Computed values

At the r2SCAN level, zirconium cobalt nitride (Zr6Co2N) (C2/m) (remark: the magnetic order is undecided) shows a maximum local magnetic moment of 0.95 Bohr magnetons, a net magnetization of 0.11 T, a magnitude of the spin polarisation of the Fermi-level density of states of 0.00 % and a ferromagnetic stabilization energy relative to the lowest competing magnetic order of 1 meV per magnetic atom. According to PBEsol, Co5Rh intermetallic (Cm) has a maximum local magnetic moment of 1.77 Bohr magnetons, a net magnetization of 1.53 T, a magnitude of the spin polarisation of the Fermi-level density of states of 35 % and a ferromagnetic stabilization energy relative to the lowest competing magnetic order of 45 meV per magnetic atom. According to r2SCAN, L21 GaMnCo2 has a maximum local magnetic moment of 2.95 Bohr magnetons, a net magnetization of 1.12 T, a magnitude of the spin polarisation of the Fermi-level density of states of 20 % and a ferromagnetic stabilization energy relative to the lowest competing magnetic order of 25 meV per magnetic atom. When it is measured, the ordered moment is 3 μB (L21, for Mn) and the saturation moment per atom is 1.035 μB (5 K, magnetometry). According to r2SCAN, Cr2Te3 (chromium(III) telluride) (P-31c) has a maximum local magnetic moment of 3.36 Bohr magnetons, a net magnetization of 0.55 T, a magnitude of the spin polarisation of the Fermi-level density of states of 77 % and a ferromagnetic stabilization energy relative to the lowest competing magnetic order of 34 meV per magnetic atom. When it is measured, the ordered moment is 2.6 μB (trigonal, Cr-deficient NiAs-type, for Cr, neutron diffraction) and the net moment is 0.8 μB/atom (from magnetisation measurements). At the r2SCAN level, Sc6CP2 (P2_1/c) shows a maximum local magnetic moment of 0.15 Bohr magnetons, a net magnetization of 0.11 T and a magnitude of the spin polarisation of the Fermi-level density of states of 10 %. According to r2SCAN+U, NaMn3C4O12 (R32) (remark: the magnetic order is undecided) has a maximum local magnetic moment of 4.03 Bohr magnetons, a net magnetization of 0.76 T, a magnitude of the spin polarisation of the Fermi-level density of states of 100 % and a ferromagnetic stabilization energy relative to the lowest competing magnetic order of 4 meV per magnetic atom. According to r2SCAN+U, MnGeO3 (manganese metagermanate) (C2/c) has a maximum local magnetic moment of 4.22 Bohr magnetons, a net magnetization of 0.00 T and a ferromagnetic stabilization energy relative to the lowest competing magnetic order of -15 meV per magnetic atom. In experiments on it, the ordered moment is 4.29 μB (for Mn, 4 K, neutron powder diffraction). According to r2SCAN+U, Ba3Fe2Ge4O14 (C2) has a maximum local magnetic moment of 3.94 Bohr magnetons, a net magnetization of 0.00 T and a ferromagnetic stabilization energy relative to the lowest competing magnetic order of -85 meV per magnetic atom. At the r2SCAN level, magnesium manganese tin oxide (MgMn2SnO6) (R3) shows a maximum local magnetic moment of 3.90 Bohr magnetons, a net magnetization of 0.87 T and a ferromagnetic stabilization energy relative to the lowest competing magnetic order of 7 meV per magnetic atom. At the HSEsol level, magnesium molybdenum oxide (Mg4Mo2O9) (C2/c) (remark: the magnetic order is undecided) shows a maximum local magnetic moment of 0.45 Bohr magnetons, a net magnetization of 0.15 T and a ferromagnetic stabilization energy relative to the lowest competing magnetic order of 0.0 meV per magnetic atom. At the r2SCAN level, TiW intermetallic (Cmmm) (remark: the magnetic order is undecided) shows a maximum local magnetic moment of 0.10 Bohr magnetons and a magnitude of the spin polarisation of the Fermi-level density of states of 3 %. According to r2SCAN, TbFe4Al8 intermetallic (I4/mmm) (remark: 4f moments left out) has a maximum local magnetic moment of 2.01 Bohr magnetons, a net magnetization of 0.43 T, a magnitude of the spin polarisation of the Fermi-level density of states of 45 % and a ferromagnetic stabilization energy relative to the lowest competing magnetic order of 8 meV per magnetic atom. At the r2SCAN level, Mg3MnNi2 (Fd-3m) (remark: the magnetic order is undecided) shows a maximum local magnetic moment of 3.39 Bohr magnetons, a net magnetization of 0.48 T, a magnitude of the spin polarisation of the Fermi-level density of states of 15 % and a ferromagnetic stabilization energy relative to the lowest competing magnetic order of 2 meV per magnetic atom. According to r2SCAN, MgRu2O6 (P42/mnm) has a maximum local magnetic moment of 1.26 Bohr magnetons, a net magnetization of 0.00 T and a ferromagnetic stabilization energy relative to the lowest competing magnetic order of -224 meV per magnetic atom. At the r2SCAN level, vanadium aluminum boride (VAlB4) (P6/mmm) shows a maximum local magnetic moment of 0.66 Bohr magnetons, a net magnetization of 0.00 T, a magnitude of the spin polarisation of the Fermi-level density of states of 0.00 % and a ferromagnetic stabilization energy relative to the lowest competing magnetic order of -20 meV per magnetic atom. According to r2SCAN, Fe4Co5 intermetallic (I4/mmm) has a maximum local magnetic moment of 2.96 Bohr magnetons, a net magnetization of 2.36 T, a magnitude of the spin polarisation of the Fermi-level density of states of 58 % and a ferromagnetic stabilization energy relative to the lowest competing magnetic order of 225 meV per magnetic atom. According to r2SCAN+U, MnAsO4 (manganese(III) arsenate) (P2_1/c) has a maximum local magnetic moment of 3.32 Bohr magnetons, a net magnetization of 0.65 T and a ferromagnetic stabilization energy relative to the lowest competing magnetic order of 3 meV per magnetic atom. According to r2SCAN, tantalum cobalt germanide (Ta6Co16Ge7) (Fm-3m) has a maximum local magnetic moment of 1.28 Bohr magnetons, a net magnetization of 0.00 T, a magnitude of the spin polarisation of the Fermi-level density of states of 0.00 % and a ferromagnetic stabilization energy relative to the lowest competing magnetic order of -16 meV per magnetic atom. At the r2SCAN+U level, CaCu3O4 (Pm-3n) shows a maximum local magnetic moment of 0.59 Bohr magnetons, a net magnetization of 0.00 T and a ferromagnetic stabilization energy relative to the lowest competing magnetic order of -74 meV per magnetic atom. According to r2SCAN+U, manganese platinum oxide (MnPt3O6) (Cmmm) has a maximum local magnetic moment of 4.29 Bohr magnetons, a net magnetization of 0.00 T and a ferromagnetic stabilization energy relative to the lowest competing magnetic order of -13 meV per magnetic atom. According to HSE06, In3WO7 (Cmcm) (remark: the magnetic order is undecided) has a maximum local magnetic moment of 0.25 Bohr magnetons, a net magnetization of 0.00 T and a ferromagnetic stabilization energy relative to the lowest competing magnetic order of -11 meV per magnetic atom. According to r2SCAN, calcium gadolinium palladium arsenide (CaGdPd2As2) (Pmn2_1) (remark: the magnetic order is undecided) has a maximum local magnetic moment of 7.05 Bohr magnetons, a net magnetization of 0.00 T, a magnitude of the spin polarisation of the Fermi-level density of states of 0.00 % and a ferromagnetic stabilization energy relative to the lowest competing magnetic order of -3 meV per magnetic atom. At the r2SCAN+U level, melilite-type MnSr2Si2O7 shows a maximum local magnetic moment of 4.05 Bohr magnetons, a net magnetization of 0.00 T and a ferromagnetic stabilization energy relative to the lowest competing magnetic order of -2 meV per magnetic atom. According to r2SCAN, molybdenum iron nickel nitride (Mo6FeNi3N2) (P2_1) has a maximum local magnetic moment of 2.81 Bohr magnetons, a net magnetization of 0.21 T, a magnitude of the spin polarisation of the Fermi-level density of states of 8 % and a ferromagnetic stabilization energy relative to the lowest competing magnetic order of 4 meV per magnetic atom. At the r2SCAN level, lanthanum cobalt antimonide (La2CoSb4) (P-4m2) shows a maximum local magnetic moment of 1.67 Bohr magnetons, a net magnetization of 0.00 T, a magnitude of the spin polarisation of the Fermi-level density of states of 0.00 % and a ferromagnetic stabilization energy relative to the lowest competing magnetic order of -34 meV per magnetic atom. At the r2SCAN level, Nb2CoGa3 (P63/mmc) shows a maximum local magnetic moment of 1.26 Bohr magnetons, a net magnetization of 0.00 T, a magnitude of the spin polarisation of the Fermi-level density of states of 0.00 % and a ferromagnetic stabilization energy relative to the lowest competing magnetic order of -18 meV per magnetic atom. According to r2SCAN, MnCo3 intermetallic (Pmmn) has a maximum local magnetic moment of 3.38 Bohr magnetons, a net magnetization of 2.23 T, a magnitude of the spin polarisation of the Fermi-level density of states of 69 % and a ferromagnetic stabilization energy relative to the lowest competing magnetic order of 56 meV per magnetic atom. When Co0.75Mn0.25 (alloy, Fm-3m) is measured, the ordered moment is 0.6 μB (for Co, average moment) and the saturation moment per atom is 0.5 μB (magnetisation). At the r2SCAN level, RuFeLaSrO6 (Pc) shows a maximum local magnetic moment of 3.74 Bohr magnetons, a net magnetization of 0.00 T and a ferromagnetic stabilization energy relative to the lowest competing magnetic order of -1 meV per magnetic atom. At the r2SCAN level, MnBaAsF (P4/nmm) shows a maximum local magnetic moment of 4.02 Bohr magnetons, a net magnetization of 0.00 T and a ferromagnetic stabilization energy relative to the lowest competing magnetic order of -422 meV per magnetic atom. Experimentally, it has an ordered moment of 3.65 μB (tetragonal ZrCuSiAs-type, for Mn, 4 K, neutron powder diffraction). According to r2SCAN, Cu6DyO8Cl (Fm-3m) (remark: 4f moments left out) has a maximum local magnetic moment of 0.53 Bohr magnetons, a net magnetization of 0.12 T, a magnitude of the spin polarisation of the Fermi-level density of states of 97 % and a ferromagnetic stabilization energy relative to the lowest competing magnetic order of -6 meV per magnetic atom. At the r2SCAN level, Tb2FeCo2 intermetallic (Cmce) (remark: 4f moments left out) shows a maximum local magnetic moment of 2.53 Bohr magnetons, a net magnetization of 0.00 T, a magnitude of the spin polarisation of the Fermi-level density of states of 0.00 % and a ferromagnetic stabilization energy relative to the lowest competing magnetic order of -31 meV per magnetic atom. According to r2SCAN+rVV10, CuNiS2 (P3m1) has a maximum local magnetic moment of 1.02 Bohr magnetons, a net magnetization of 0.20 T, a magnitude of the spin polarisation of the Fermi-level density of states of 73 % and a ferromagnetic stabilization energy relative to the lowest competing magnetic order of 17 meV per magnetic atom.